| Compound | Space group | System | Method | Bulk modulus [GPa] | observed |
|---|---|---|---|---|---|
| BaVO3 | Pm-3m | - | DFT (PBEsol) | 188 | - |
| Mo<sub>4</sub>Se<sub>5</sub>Te<sub>3</sub> | Pm | - | SevenNet-0+D3(BJ) (machine-learned potential) | 52 | - |
| Li<sub>2</sub>AlPTe | P4/mmm | - | DFT (PBEsol) | 47 | - |
| RuCoSi4 | R-3m | - | PET-OMat-S (machine-learned potential) | 159 | - |
| CoPt<sub>2</sub>Si<sub>6</sub> | I4/mmm | - | DFT (PBE) | 156 | - |
| rock-salt indium nitride | Fm-3m | - | DFT (PBEsol) | 179 | bulk modulus 163 GPa (rock-salt, high-pressure phase, zero-pressure value, energy-dispersive XRD) |
| MnRh | Pm-3m | - | DFT (PBEsol) | 206 | - |
| ZnSiSe<sub>3</sub> | R3c | cell parameters taken from ZnSiS<sub>3</sub> | MACE-MPA-0 (machine-learned potential) | 157 | - |
| TiSnS3Se | P3m1 | - | DFT-LDA | 44 | - |
| indium monotelluride (InTe) | Pnnm | - | DFT (PBE) | 18 | InTe (I4/mcm): bulk modulus 28.7 GPa (high-pressure diffraction) |
| FeCo<sub>2</sub>Ni | P4/mmm | - | PET-OMat-S (machine-learned potential) | 174 | - |
| Ni4GeSi3 | Pm | - | SevenNet-l3i5 (machine-learned potential) | 173 | - |